DFT results

| crystal | symmetry | system | theory | remark | result | observed |
|---|---|---|---|---|---|---|
| PdSeS | P2$_{1}$3 | - | DFT-PBE | - | volume 19.1 Å³/atom | - |
| VW$_{2}$NbO$_{8}$ | Pmmm | - | DFT-PBEsol | doubtful | density of states within about 0.4 eV of the Fermi level 0.518 states/eV per atom | - |
| Cu$_{2}$SnBi | P$\bar{6}$m2 | (11$\bar{2}$0) face, film thickness 4.2 Å | PBE+D3 | doubtful | density of states within about 0.2 eV of the Fermi level 0.393 states/eV per atom | - |
| ZrSSe | P$\bar{3}$m1 | 2D sheet, 4-layer-thick film | PBE+D3(BJ) | - | cleavage energy 0.49 J/m2 | - |
| rocksalt titanium nitride | - | (001) face, film thickness 6.3 Å | DFT-PBE | - | density of states within about 0.2 eV of the Fermi level 0.383 states/eV per atom | - |
| In$_{3}$AlGa$_{2}$N$_{6}$ | P31m | (10$\bar{1}$0) face, film thickness 10.1 Å | HSE06@PBE | - | electron affinity 4.40 eV | - |
| RbKCl$_{2}$ | R$\bar{3}$m | (11$\bar{2}$0) face, film thickness 4.5 Å | PET-OMat-S+D3(BJ) (machine-learned potential) | - | surface energy 0.30 J/m2 | - |
| HfSnS$_{4}$ | C2/m | 2D sheet, 1L | PBE+D3(BJ) | - | ionization energy 6.53 eV | - |
| Mg$_{2}$CdHg$_{2}$S$_{2}$Te$_{3}$ | Cm | (010) face, film thickness 6.5 Å | DFT-PBE | - | electron affinity 3.74 eV | - |
| BaAu$_{2}$O$_{4}$ | I4$_{1}$/a | - | DFT-PBE | - | lattice constant a 6.574 Å; lattice constant c 10.35 Å; density 8.843 g/cm³; mean distance to the nearest neighbour 2.139 Å; mean distance from Ba to its 8 nearest neighbours 2.805 Å | a = 6.43 Å (single crystal, single-crystal X-ray diffraction) |
| ScGaAl2N4 | Pm | neutral N interstitial, 32-atom cell | DFT-r2SCAN | - | largest shift of a host atom 0.726 Å | - |
| rocksalt strontium oxide | Fm$\bar{3}$m | (110) face, film thickness 7.2 Å | DFT-PBEsol | - | electron affinity 1.25 eV | SrO (Fm-3m): electron affinity 1 eV |